compound	symmetry	system	theory	remark	result	observed
kesterite-type copper zinc tin sulfide	-	-	PET-OMat-S (machine-learned potential)	-	mean atomic volume 20.3 A^3/atom	volume = 20.02 Å³/atom (293 K, diffraction)
Mo₆MnFeAl₄C₄	Cm	-	r²SCAN	-	N(E) within ~0.4 eV of EF 0.459 states/eV per atom; spin polarization ratio near the Fermi energy -16.64 %; largest local spin magnetic moment μ_spin 2.228 μB	-
alpha-cristobalite silicon dioxide	P4₁2₁2	-	r²SCAN	-	C33 46.77 GPa; C44 75.32 GPa; Poisson's ratio from the Hill-averaged bulk and shear moduli -0.235; polycrystalline longitudinal sound velocity 5.551 km/s; shear sound speed (polycrystalline) 4.283 km/s; θD from elastic constants 560.9 K	C33 = 42.4 GPa (Brillouin scattering), C44 = 67.2 GPa (single crystal, Brillouin scattering), Poisson's ratio = -0.166 (low cristobalite), Debye temperature = 475 K (cristobalite, low-temperature limit); SiO2 (amorphous): longitudinal speed of sound = 5.96 km/s (typical value for silica optical fibre), transverse speed of sound = 3.78 km/s (290 K)
ScSn₂TaO₆	Fm-3m	-	GGA-PBEsol	without LO-TO splitting	highest optical phonon frequency at Γ 863 cm-1	-
RuPd4PtSi3	Amm2	-	r²SCAN	-	θD from elastic constants 342.3 K	-
TaPt₃Se₈	C2/m	+1.6% uniaxial deformation along [001]	HSE03	-	N(E) within ~0.4 eV of EF 0.231 states/eV per atom	-
V₃S₄Se₂	P3m1	-	rVV10	-	a 3.262 Å; cell parameter along the c axis 18.89 Å; calculated density 4.187 g/cm³; mean nearest-neighbour (NN) spacing 2.429 Å	-
molybdic oxide (MoO₃)	Cmcm	(100) biaxial strain, ε = -1.6%	r²SCAN	-	calculated direct gap Eg,dir 1.212 eV	MoO3 (orthorhombic alpha-MoO3, Pnma): smallest direct gap = 3.2 eV (nanostructure, diffuse reflectance spectroscopy)
Mg₄HgS₂Te₃	Cm	-	WC	doubtful: it includes the strain energy of another functional's geometry	ΔEf -0.87 eV per atom	-
Ni3CuInBi	P-6m2	-	GGA-PBEsol	-	calculated band-gap energy 0.00 eV	-
LiSe	Cmce	-	DD-r²SCANH	-	calculated band-gap energy 2.27 eV	-
Ga₂GeO	I-42d	-	GGA-PBEsol	doubtful: the average over energy may be far from the value at the Fermi level itself, and can even change the other way	N(E) within ~0.2 eV of EF 0.083 states/eV per atom	-